First-principles data

Pt3Al in P-6m2; LDA; heat of formation -0.49 eV/atom; vs measured: Pt3Al (P4/mbm): formation enthalpy = -280 kJ/mol (quoted from the de Boer 1988 and Pretorius 1991 compilations)
CsRbK2Cd4As4 in C2/m; GAM; heat of formation -0.24 eV/atom
AgLa2Si in Pmmm, #47; PBEsol; heat of formation -0.43 eV/atom
Si2TaTi3 in Cmmm, #65; AM05 (remark: doubtful: it includes the strain energy of another functional's geometry); heat of formation -0.60 eV/atom